Calculated properties

Formula, Space group, measured, Method, Remark, Result
zincblende AlAs, F-43m, volume = 22.67 Å³/atom (diffraction), revTPSS, -, volume per atom 23 Å3/atom
tetragonal ZrSiS, P4/nmm, volume = 16.95 Å³/atom (diffraction), HSE06+D3, -, volume per atom 16 Å3/atom
Tl-2212 (Cu2CaBa2Tl2O8), -, -, DFT-r2SCAN, -, computed band-gap energy 0.0 eV
monoclinic ZrCl4, P2/c, "a = 6.361, b = 7.407, c = 6.256 Å (X-ray diffraction, on the paper's own axes)", PBE+D3, -, a 6.348 angstrom; b-axis length 7.434 angstrom; lattice parameter c 6.219 angstrom; beta 108.66 degrees
tetragonal TlS, I4/mcm, volume = 25.76 Å³/atom (diffraction), DFT-r2SCAN, -, volume per atom 27 Å3/atom
weissbergite (TlSbS2), P-1, -, revPBE+D3, "D3 may have made this false; of the electrons alone, at long wavelengths", index of refraction 3.06; optical anisotropy Δn 0.598
9R-BaRuO3, R-3m, volume = 13.78 Å³/atom (diffraction), BEEF-vdW, -, volume per atom 14 Å3/atom
monoclinic InKS2, C2/c, -, DFT-r2SCAN, -, crystal cohesive energy 3.45 eV per atom